ordered InP$_{0.8}$As$_{0.2}$ (space group I$\bar{4}$m2) (biaxially strained by -1.5% in the (001) plane) was studied in PET-MAD-S 1.6+D3(BJ) (machine-learned potential), where its average volume per atom equals 25.5 Å3/atom.

PtNi3Si8 (space group P4/mmm) was studied in SevenNet-l3i5 (machine-learned potential), where its E$_f$ equals -0.39 eV/atom.

Within PET-MAD-S 1.6 (machine-learned potential), TaWAl$_6$ (space group P4/mmm) is found to have an E$_f$ of -0.29 eV/atom.

In2CrO6 (space group P-31m) (-3% uniaxial strain along [0001]) was studied in LDA, where its calculated energy gap equals 0.39 eV.

Within PBEsol, SrLa (space group Cmmm) (in the unit cell of SrEu) is found to have an ω$_{max}$(Γ) of the simulation cell of 94.75 cm⁻¹.

Within PBE, Pb$_2$ZnSTe$_2$ (space group P3m1) is found to have a calculated energy gap of 0.94 eV.

Within HSEsol, cristobalite-type GeO$_2$ (space group P4$_1$2$_1$2) is found to have a calculated E$_g$^dir of 5.259 eV. In the lab, GeO2 (rutile, P42/mnm) shows a band gap of 4.6 eV.

Cd$_3$S$_2$Te (space group P3m1) was studied in HSE06, where its calculated E$_g$^dir equals 0.692 eV.

Within PET-OMat-S (machine-learned potential), ordered Sn$_{0.5}$Si$_{1.5}$GeC (space group Cmm2) (at 5 GPa) is found to have an average volume per atom of 15.9 Å3/atom.

In2AlN2Sb (space group P3m1) was studied in PET-OMat-S (machine-learned potential), where its elastic constant C$_{11}$ equals 140.2 GPa, its elastic constant C$_{12}$ equals 69.96 GPa, its elastic constant C$_{13}$ equals 19.97 GPa, its elastic constant C$_{33}$ equals 99.72 GPa and its elastic constant C$_{44}$ equals -4.34 GPa.

Within PBE, ordered Sc$_{0.5}$Al$_{0.5}$N (space group P4/mmm) (biaxially strained by +1.2% in the (100) plane) is found to have a calculated energy gap of 0.67 eV.

WC-type NbN (space group P$\bar{6}$m2) was studied in RPBE, where its lowest q = 0 optical phonon frequency ν$_{opt}$ (minus sign if imaginary) equals 493.8 cm⁻¹.

Within PBE, Ge3Si (space group R-3m) (+1.5% biaxial strain in the (0001) plane) is found to have a strain perpendicular to the (0001) plane of -0.498 %.

Within optB88-vdW, Hg$_6$SSe$_2$Te$_3$ (space group P3m1) is found to have an E$_f$ of -0.14 eV/atom.

Within PBEsol, Al$_3$PAs$_2$ (space group Cmc2$_1$) (uniaxial [010] strain of +3%) is found to have a lowest q = 0 optical phonon frequency ν$_{opt}$ (minus sign if imaginary) of 73.62 cm⁻¹, a mean clamped-ion dielectric constant of 9.242 and a mean long-wavelength refractive index of 3.040.

Within PBE, RuCuAl (space group F$\bar{4}$3m) (biaxially strained by -3% in the (111) plane) is found to have an average volume per atom of 15.0 Å3/atom.

Sb$_2$Te (space group P4/nmm) was studied in PBE+D3(BJ), where its E$_f$ equals 0.13 eV/atom.

WMoSi4 (space group P2) (+1.6% biaxial strain in the (010) plane) was studied in LDA, where its calculated energy gap equals 0.00 eV.

Within PBE, R-Nb$_2$O$_5$ (space group C2/m) (uniaxial [100] strain of +1%) is found to have a hole effective mass (harmonic mean over directions) of 1.953 m0.

ThCr2Si2-type LaCo$_2$P$_2$ was studied in PBE (remark: doubtful: it includes the strain energy of another functional's geometry), where its E$_f$ equals -1.01 eV/atom.

Within SevenNet-l3i5 (machine-learned potential), SrFeO2 (space group P4/mmm) is found to have an average volume per atom of 14.4 Å3/atom. As measured, it has a volume of 13.84 Å³/atom (diffraction).

PdNi$_2$ (space group Immm) was studied in SevenNet-l3i5 (machine-learned potential), where its B$_0$ equals 178 GPa.

Within LDA, RuCu (space group Cmmm) is found to have an E$_f$ of 0.43 eV/atom.

B2 YZn (space group Pm-3m) (+1% biaxial strain in the (111) plane) was studied in r2SCAN, where its lowest q = 0 optical phonon frequency ν$_{opt}$ (minus sign if imaginary) equals 140.6 cm⁻¹.

Pd$_5$GaAs (space group P4/mmm) (uniaxial [110] strain of -1%) was studied in PBEsol, where its mean transverse strain ε$_{trans}$ equals 0.313 %.

Within PBEsol, Pb$_3$MgSnS$_5$ (space group I4mm) (biaxially strained by +3% in the (100) plane) (remark: doubtful: the gap is so narrow that the bands may be inverted) is found to have a hole effective mass (harmonic mean over directions) of 0.273 m0.

Within PBE, perovskite YCrO$_3$ (biaxially strained by +1% in the (100) plane) (remark: not the ground state) is found to have an average volume per atom of 11.3 Å3/atom.

Within PBEsol, FeNiP$_2$Br$_2$ (space group Pm) is found to have a density of states within about 0.2 eV of the Fermi energy of 0.527 states/eV per atom.

CdCl$_2$ (space group R$\bar{3}$m) ((0001) biaxial strain, ε$_∥$ = +1.5%, ε$_⊥$ = 0) was studied in r2SCAN+D3(BJ) (remark: without LO-TO splitting), where its highest phonon wavenumber at q = 0 (without LO–TO splitting) equals 227 cm⁻¹.

Within PET-OMat-S (machine-learned potential), In$_2$AlP$_3$ (space group I$\bar{4}$m2) (in the unit cell of In$_2$AlAs$_3$) is found to have a lowest q = 0 optical phonon frequency ν$_{opt}$ (minus sign if imaginary) of 69.57 cm⁻¹.

ScCu$_3$In$_2$O$_6$ (space group C2/m) was studied in MACE-MPA-0 (machine-learned potential), where its lowest q = 0 optical phonon frequency ν$_{opt}$ (minus sign if imaginary) equals 59.69 cm⁻¹.

Within HSE06@PBE, cubic perovskite LaAlO$_3$ (biaxially strained by +1% in the (001) plane) is found to have a calculated E$_g$^dir of 5.201 eV. As measured, unstrained LaAlO3 (rhombohedral perovskite, R-3c) has a band gap of 5.5 eV (single crystal, 300 K, VUV optical absorption).